{"formula": "orthorhombic CuGeO3", "sg": "Pmma", "case": "Pd substituting for Ge, 25% Pd", "xc": "r²SCAN+rVV10", "remark": "not the ground state", "maximum spin magnetic moment on a single atom [Bohr magnetons]": 0.662}
{"formula": "BaSr₂Si₃O₉", "sg": "R3m", "xc": "HSE06", "BaSiO₃–SrSiO₃ mixing energy (R3̄m endmembers as reference) [meV per atom]": 11.44}
{"formula": "Tl₂TeCl₂Br₄ (110) surface", "sg": "C2/m", "case": "11.9 Å thick film", "xc": "HSE06", "calculated smallest direct gap [eV]": 3.240}
{"formula": "Au₆Ag₅Sn intermetallic", "case": "(010) surface slab, film thickness ca. 9 Å, Miller–Bravais indices {11-20} in the hexagonal parent, Cu substitution at the outermost Ag positions", "xc": "HSE06", "DOS within ~0.2 eV of E_F [states/eV per atom]": 0.234}
{"formula": "Cu₂Sb₂Se₅", "case": "neutral Sb vacancy in a sheet, 36 atoms per supercell", "xc": "HSE06", "remark": "doubtful", "E_vac − E_F [eV]": 5.83}
{"formula": "Ba₂CdZnO₂S₂", "sg": "P3m1", "xc": "PBEsol", "K_0 [GPa]": 59}
{"formula": "Ba₅Ca intermetallic", "sg": "P6̄2m", "case": "(101̄0)-oriented surface, 6.4 Å thick film", "xc": "HSE06", "calculated electronic band gap [eV]": 0.00}
{"formula": "Zr2NbMoS8", "sg": "Imm2", "case": "neutral S vacancy (site 4 of 4), 24-atom cell", "xc": "rVV10", "DOS within ~0.4 eV of E_F [states/eV per atom]": 0.453}
{"formula": "Sc3Zr2Co2", "case": "(001) film, about 15 Å thick (on the ordered crystal's own axes)", "xc": "r2SCAN", "DOS within ~0.2 eV of E_F [states/eV per atom]": 1.216}
{"formula": "tantalum tungsten selenide TaW₃Se₈", "sg": "Imm2", "xc": "r²SCAN+D3(BJ)", "DOS within ~0.4 eV of E_F [states/eV per atom]": 0.266}
{"formula": "zirconium zinc sulfide Zr₄Zn₂S", "sg": "C2/m", "case": "(100)-oriented surface, 8.9 Å thick film", "xc": "LDA", "E_vac − E_F [eV]": 3.84}
{"formula": "ZrAg₂In intermetallic", "sg": "P4mm", "xc": "r2SCAN", "V/N [Å³ per atom]": 19.7}
{"formula": "strontium scandium bismuth sulfide Sr₂Sc₂Bi₂S", "sg": "I4/mmm", "case": "(100)-oriented surface, 9.7 Å thick film", "xc": "PBEsol", "DOS within ~0.2 eV of E_F [states/eV per atom]": 1.081}
{"formula": "Nb₄MnFe₅Al₂ intermetallic", "sg": "Amm2", "xc": "MS1", "remark": "doubtful: it includes the strain energy of another functional's geometry", "formation energy per atom [eV/atom]": -0.26}
{"formula": "ordered GaP₀.₄As₀.₆", "sg": "Imm2", "xc": "mBEEF", "calculated electronic band gap [eV]": 1.37, "observed": "GaP0.4As0.6 (alloy, F-43m): band gap = 1.91 eV (300 K)"}
{"formula": "Sr2Bi2O2S3", "sg": "C2/m", "xc": "HSE06", "calculated largest gap near E_F [eV]": 2.103, "calculated E_LUMO − E_HOMO [eV]": 2.103}